First-principles data

CuLuS2 in P3m1 / HSEsol / volume: 19 Å³ per atom [measured: CuLuS2 (Pnma): volume = 20.06 Å³/atom (diffraction)]
FeBa2IF6 in P4/mmm / r2SCAN+U / density: 3.34 g/cm³ / energy above competing phases: 264 meV/atom